Calculated properties

crystal	symmetry	system	method	remark	result	measured
ordered Cs0.25Rb0.25Li0.5Br0.25Cl0.75	Cm	-	HSE06	-	energy of formation -2.0 eV per atom	-
AgHf3	P4/mmm	-	HSE06	-	computed band gap 0.0 eV	-
ZnHg4S2Te3	R3m	-	PET-OMat-S (machine-learned potential)	-	volume 31 Å³ per atom	-
CaLu2O6Sn	R3	-	r2SCAN	doubtful	hole mass (harmonic mean over directions) 4.284 m_e	-
fluorite-type cobalt disilicide	-	strained +2.25% in shear between [110] and [001]	PBEsol+DMFT	-	largest lasting moment of a d shell in the paramagnet 0.046 μB; largest instantaneous moment of a d shell 1.273 μB; mass enhancement of the quasiparticles 1.107	-
B3InN3P	R3m	-	RPA@r²SCAN	-	energy of formation -0.2 eV per atom	-
ordered In0.5Al1.5NP	P3m1	-	PBEsol	-	bulk modulus 111 GPa	-
ordered Cd0.25Zn0.75Se0.5Te0.5	Pm	-	Stillinger-Weber (force field)	-	lowest optical phonon at the zone centre (negative if imaginary) 67.56 cm⁻¹	-
hcp elemental ruthenium	-	-	PBEsol+DMFT	-	largest lasting moment of a d shell in the paramagnet 0.053 μB; largest instantaneous moment of a d shell 1.585 μB; mass enhancement of the quasiparticles 1.184	-
As2S3	C2/m	-	r²SCAN+D3(BJ)	without LO-TO splitting	top optical phonon 359 cm⁻¹	-
Ga3AlAsSb3	Pmm2	+2.4% biaxial strain in the (100) plane	HSE06	-	computed band gap 0.4 eV	-
BeMgTe4Zn2	R3m	-	HSE06	-	volume 28 Å³ per atom	-
C4HfSi2Ta	P3m1	-	r2SCAN	without LO-TO splitting	top optical phonon 879 cm⁻¹	-
As4BGa3	R3m	-	PBEsol	-	lowest optical phonon at the zone centre (negative if imaginary) 51.06 cm⁻¹	-
RuZn6	Fm-3m	-	PET-MAD-S 1.6 (machine-learned potential)	-	lowest optical phonon at the zone centre (negative if imaginary) 84.58 cm⁻¹	-
ScMo2Si2	P4/mbm	-	PBEsol	-	density of states within about 0.2 eV of the Fermi level 0.741 states/eV per atom; shear modulus (Hill average) 102.6 GPa; Young's modulus (Hill average) 259.8 GPa; elastic constant C11 313.6 GPa; elastic constant C12 100.9 GPa; elastic constant C13 125.7 GPa	-
TiCu2Al	P63/mmc	-	PBEsol	-	density of states within about 0.2 eV of the Fermi level 0.432 states/eV per atom; shear modulus (Hill average) 79.27 GPa; Young's modulus (Hill average) 201.0 GPa; elastic constant C11 259.0 GPa; elastic constant C12 103.0 GPa; elastic constant C13 73.18 GPa	-
AuCaZn2	R3m	-	HSE06	-	computed band gap 0.0 eV	-
tungsten hemicarbide (W2C)	I4/mcm	-	r2SCAN	-	lattice constant a 5.270 Å; lattice constant c 5.149 Å; density 17.63 g/cm³; mean distance to the nearest neighbour 2.328 Å; mean distance from C to its 10 nearest neighbours 2.377 Å	W2C (hexagonal): density 17.15 g/cm³ (X-ray)
ordered Ga2SnTe0.5S0.5	I-4	-	HSEsol+SOC	-	volume 27 Å³ per atom	-
AuBaGa2In	Imm2	-	LDA	-	density of states within about 0.2 eV of the Fermi level 0.399 states/eV per atom	-
FeHgNNi2	P4/mmm	at the lattice parameters of FeNi2ZnN	r2SCAN	-	density of states within about 0.2 eV of the Fermi level 0.405 states/eV per atom; spin polarisation near the Fermi level -19.50 %; largest spin moment on one atom 2.396 μB	-
lithium niobite (LiNbO2)	P63/mmc	(10-10) in-plane biaxial strain of +1%	r2SCAN	-	volume 10 Å³ per atom	unstrained LiNbO2 (P63/mmc): volume 9.66 Å³/atom (diffraction)
BiSbSe3	P21/m	-	HSE06	-	lowest optical phonon at the zone centre (negative if imaginary) -26.40 cm⁻¹	-
MnRhSnTi	F-43m	-	r2SCAN	without LO-TO splitting	top optical phonon 250 cm⁻¹	-
GaMgNi2	P4/mmm	-	r²SCAN+rVV10	-	computed band gap 0.0 eV	-
ordered Sn0.6Si0.3Ge0.1	R3m	under 1.5 GPa	PET-OMAD-S (machine-learned potential)	without LO-TO splitting	top optical phonon 362 cm⁻¹	-
Cd2HgMnS4	R3m	-	BLYP	not the ground state	net moment 0.6 μB per atom	-
C4Sc4Ti	I4/m	-	r2SCAN	-	density 3.698 g/cm³; mean distance to the nearest neighbour 2.173 Å; lattice constant a 7.294 Å; lattice constant c 4.654 Å; mean distance from the C site to its 6 nearest neighbours 2.302 Å	-
NiSeTe	P3m1	-	PET-OMAD-S (machine-learned potential)	-	volume 19 Å³ per atom	-
Hf2PbGeO8	Cmmm	-	LDA	-	volume 12 Å³ per atom	-
AgBaNaSe4Sn	I-4	-	SevenNet-0 (machine-learned potential)	without LO-TO splitting	top optical phonon 196 cm⁻¹	-